First-principles data

r2SCAN run on fluorite CdF2 [Fm-3m], -1.5% uniaxial strain along [111] (remark: without LO-TO splitting) finished: highest zone-center phonon = 317 cm⁻¹; vs measured: unstrained CdF2 (Fm-3m): highest zone-centre phonon = 315 cm⁻¹ (300 K, Raman scattering)
PBEsol+DMFT run on Zr₃Ti₃Zn₂Si [P-62m] finished: computed band gap = 0.00 eV
PET-OMat-S+D3(BJ) (machine-learned potential) run on BiSb₃S₄TeSe [Cm] finished: volume = 26.3 Å³ per atom
GFN1-xTB (tight binding) run on ZrMoS₄ [Pm], (001) plane strained biaxially by +3% (remark: doubtful: it relaxed to a cell whose proportions differ from the given one's by over 8%; without LO-TO splitting) finished: highest zone-center phonon = 330 cm⁻¹
optB88-vdW run on SnGe2SSeTe [Cm] finished: energy of mixing from Ge3SSeTe and Sn3SSeTe in the Cm structure = 14.41 meV/atom
rVV10+U+SOC run on CeSnO₄ [P4/mmm], (001) plane strained biaxially by -3% (remark: without LO-TO splitting) finished: highest zone-center phonon = 601 cm⁻¹
r2SCAN run on Y2CuAg [Amm2] finished: formation energy = -0.26 eV per atom
rev-vdW-DF2 run on tellurium disulfide (TeS₂) [R-3m], +2.4% uniaxial deformation along [11-20] (remark: without LO-TO splitting) finished: highest zone-center phonon = 279 cm⁻¹
HSE06 run on ordered In₀.₂₅Al₀.₇₅P₀.₅As₀.₅ [Amm2], +2.4% uniaxial deformation along [100] finished: computed band gap = 1.88 eV
r2SCAN run on InGa₅BP₇ [R3m], in the InGa₅BAs₇ lattice (remark: without LO-TO splitting) finished: highest zone-center phonon = 661 cm⁻¹
SevenNet-l3i5 (machine-learned potential) run on ordered PtCo₂Al₀.₅Ga₂.₅ [I4/mmm] finished: volume = 12.9 Å³ per atom
r2SCAN run on Ga5AlSb6 [Pmm2] (remark: doubtful) finished: static dielectric constant = 15.6
r2SCAN run on Cs₂PbBrI₃ [Immm], (001) plane strained biaxially by -0.8% finished: volume = 51.0 Å³ per atom
r2SCAN run on Ga₄P₃Bi [P-43m] finished: lowest optical phonon at the zone centre (negative if imaginary) = 64.57 cm⁻¹, mean lattice thermal conductivity at 300 K = 19.62 W/(m K), mean lattice thermal conductivity at 300 K with a single isotope of each element = 19.99 W/(m K)
PBEsol run on chalcostibite copper antimony disulfide, under 6 GPa finished: lowest optical phonon at the zone centre (negative if imaginary) = 24.12 cm⁻¹, mean lattice thermal conductivity at 300 K = 4.026 W/(m K), mean lattice thermal conductivity at 300 K with a single isotope of each element = 4.046 W/(m K); vs measured: CuSbS2 (Pnma) at ambient pressure: thermal conductivity = 1.5 W/(m K) (300 K)
PBEsol run on LaRh₂Si₂P [I4/mmm] finished: density of states within about 0.2 eV of the Fermi level = 0.455 states/eV per atom, shear modulus (Hill average) = 29.77 GPa, Young's modulus (Hill average) = 82.53 GPa, elastic constant C11 = 192.4 GPa, elastic constant C12 = 127.2 GPa, elastic constant C13 = 70.16 GPa
r2SCAN run on Ga₈NP₇ [P-4m2] finished: computed band gap = 0.97 eV
r2SCAN run on HfTi₂InB [P4/mmm] finished: lattice constant a = 4.353 Å, lattice constant c = 4.535 Å, density = 7.725 g/cm³, mean distance to the nearest neighbour = 2.375 Å
PBEsol run on NbVMo₂Se₈ [Pmm2] (remark: doubtful: it includes the strain energy of another functional's geometry) finished: formation energy = -0.71 eV per atom
AM05 run on V2Ru3Zn [P4/mmm], -2.4% uniaxial strain along [001], other dimensions held finished: density of states within about 0.2 eV of the Fermi level = 0.675 states/eV per atom
rVV10 run on BaSnO3 [C2/m] finished: formation energy = -2.22 eV per atom
MN15-L run on NaLiSeO₄ [F-43m] finished: electron effective mass = 0.74 electron masses
PET-MAD-S 1.6 (machine-learned potential) run on monoclinic copper germanium sulfide, +0.8% uniaxial deformation along [001] (remark: without LO-TO splitting) finished: highest zone-center phonon = 385 cm⁻¹
PET-MAD-S 1.6 (machine-learned potential) run on BaSr₂Pb₃Se₆ [C2/m] finished: formation energy = -1.53 eV per atom